First-principles data

AlFeO3 [R3c, No. 161] by DFT-HSE06 (remark: not the ground state; doubtful: it includes the strain energy of another functional's geometry) → enthalpy of formation -2.42 eV atom⁻¹
Ba2Pd2SeS3 [Pm, No. 6] by DFT-r2SCAN → cell length a 6.371 Å, unit-cell parameter b 5.693 Å, cell length c 6.455 Å, crystal density 5.180 g cm⁻³, average nearest-neighbor distance ⟨dNN⟩ 2.583 Å
NaCdI3 [R-3], +2% biaxial strain in the (0001) plane by vdW-DF2 → directional harmonic mean hole mass ⟨1/mh*⟩⁻¹ 0.728 m_e, E_strain 2.357 meV/atom, direction-averaged in-plane stress σip (positive for tension) 0.531 GPa
Ge5Si2 [R3m, No. 160], at 6 GPa by DFT-r2SCAN → ΔV/V -6.303 %
TaNb2MoCo8 [P3m1, No. 156], at 5 GPa by HISS (remark: doubtful: the cell isn't fully relaxed) → DOS within ~0.4 eV of EF 0.402 states/eV per atom, electron spin polarization in an energy window around EF 1.78 %, largest local magnetic moment (spin contribution) 2.173 μ_B
Ba4AgP [P2/m] by DFT (LDA) → volume 43.4 Å³/atom
Ti4Ga2Sn5Ge [Cm, No. 8] by DFT-PBEsol → enthalpy of formation -0.34 eV atom⁻¹
Pt5AgSe [P4/mmm, No. 123] by HISS → volume 16.1 Å³/atom
VWMoPd [P4/nmm, No. 129] by DFT-PBEsol → volume 14.7 Å³/atom
CoAu4Cu3 [Pmmm] by DFT-r2SCAN → crystal density 14.72 g cm⁻³, average nearest-neighbor distance ⟨dNN⟩ 2.675 Å, cell length a 2.810 Å, unit-cell parameter b 4.569 Å, cell length c 9.115 Å, mean distance d_avg of the 12 nearest atoms from the Co site 2.794 Å
Cu2MnTiS4 [Fmm2], on the lattice of Cu2MnZrS4 by AM05 → directional harmonic mean hole mass ⟨1/mh*⟩⁻¹ 0.944 m_e, largest local magnetic moment (spin contribution) 4.132 μ_B
1T-Gd2CCl2 by HISS → calculated band gap 1.31 eV [experiment: band gap 0.39 eV (layered trigonal MXene-type, powder, UV-vis-NIR diffuse reflectance)]
delafossite CuAlO2 [R-3m, No. 166], +1% uniaxial strain along [0001] by DFT-r2SCAN → volume 10.0 Å³/atom [experiment: unstrained CuAlO2 (R-3m): volume 10.04 Å³/atom (diffraction)]
ErZrCo2 [Fm-3m, No. 225] by r2SCAN-L → magnetization M 1.03 Bohr magnetons per atom
NaF5 [I41/amd, No. 141] by DFT-r2SCAN (remark: doubtful) → directional harmonic mean hole mass ⟨1/mh*⟩⁻¹ 0.589 m_e
Sn8GePb7 [P-4, No. 81], at 0.5 GPa by LAK → DOS within ~0.4 eV of EF 0.148 states/eV per atom